Computed values

formula	symmetry	case	theory	remark	result	experiment
O6PbSrTe	P312	-	QSGW	-	theoretical direct gap E_g,dir 5.032 eV	-
C2H3N	P2_1/c	at a pressure of 3 GPa	HSE06+D3(BJ)	-	theoretical direct gap E_g,dir 8.013 eV; harmonic mean of the directional hole effective masses 3.052 mₑ	-
SnGaSiN3	Cc	-	HSE06	-	theoretical direct gap E_g,dir 2.917 eV; median of the energy distribution of optical transitions 6.433 eV	-
Ba2O8SrTa2	R-3m	-	PBEsol	-	theoretical direct gap E_g,dir 4.347 eV	-
C2H8CdI2N4Te2	P2_1/c	-	HSE06+D3	-	theoretical direct gap E_g,dir 3.313 eV	-
XeF2	I4/mmm	at 8 GPa	r2SCAN	-	theoretical direct gap E_g,dir 2.701 eV	-
Br6CsPb2Rb	P4/mmm	[110]–[001] shear strain: +2.4%	r2SCAN	-	theoretical direct gap E_g,dir 1.998 eV	-
C24H16S2	P21/c	at 2 GPa	LDA	-	theoretical direct gap E_g,dir 1.732 eV	-
BiNb2O10Ta	Cm	at a pressure of 8 GPa	WC	-	theoretical direct gap E_g,dir 1.454 eV	-
coesite (O2Si)	C2/c	-1.6% axial strain in the [001] direction	HSE06	doubtful: a label or description may not fit the structure that was computed	theoretical direct gap E_g,dir 7.898 eV	unstrained O2Si (P42/mnm): optical gap = 8.75 eV (single crystal, 290 K, optical absorption threshold)
BiCl6CsGe	P312	at the lattice parameters of CsGeBiBr6	HSE06	-	theoretical direct gap E_g,dir 3.865 eV	-
Cd2Hg2S2Se3Zn	Cm	biaxial ε_∥ = +2%, (100) plane	HSE06	-	theoretical direct gap E_g,dir 0.990 eV; ΔE vs. the undeformed cell 5.097 meV/atom; half-trace of the in-plane stress tensor (compression negative) 1.622 GPa	-
S4ScTa	P2/m	biaxial ε_∥ = +0.8%, (100) plane	rVV10	doubtful: the gap is so narrow that the bands may be crossed or inverted	theoretical direct gap E_g,dir 0.158 eV	-
F2Hf2NbO8V	Cm	-	GLLB-SC	-	theoretical direct gap E_g,dir 5.085 eV	-
Ba4O5Pb	I4	-	DD-RSH-CAM	-	theoretical direct gap E_g,dir 4.550 eV	-
C5H4N2O3S2	P-1	at a pressure of 2 GPa	r²SCAN+D3(BJ)	doubtful: the cell isn't fully relaxed	theoretical direct gap E_g,dir 2.404 eV	-
Zn3InGaSe6	R3	-	B3PW91	-	theoretical direct gap E_g,dir 2.358 eV	-
LuNO2Ti	Imma	-	HSE06	-	theoretical direct gap E_g,dir 1.368 eV; median of the energy distribution of optical transitions 6.239 eV	-
O2Sn	I4/m	[100]–[001] shear strain: +2.25%	GW (G0W0 from r²SCAN)	-	theoretical direct gap E_g,dir 4.000 eV	O2Sn (P42/mnm): band gap = 3.7 eV (n-type)
LuO3Y	Pnma	biaxial ε_∥ = +3%, (100) plane	HSE06	-	theoretical direct gap E_g,dir 5.660 eV	-
C8H4Cl2O2	C2/c	-	r²SCAN+D3(BJ)-ATM	-	theoretical direct gap E_g,dir 4.171 eV	-
C6F2N4S2	P2_1/c	at a pressure of 6 GPa	r²SCAN+D3(BJ)	-	theoretical direct gap E_g,dir 1.278 eV	-
Bi2OS2	P4/nmm	-2.25% biaxial strain parallel to (001), zero out-of-plane strain	DD-PBE0	-	theoretical direct gap E_g,dir 1.170 eV	Bi2OS2 (P4/nmm): optical gap = 0.99 eV (from a Tauc plot that assumes a direct transition, at an unstated temperature, by diffuse reflectance, on a powder)
Al3GaO4	C2	+2% biaxial strain in the (001) plane, other dimensions held	MS2	-	theoretical direct gap E_g,dir 3.046 eV	-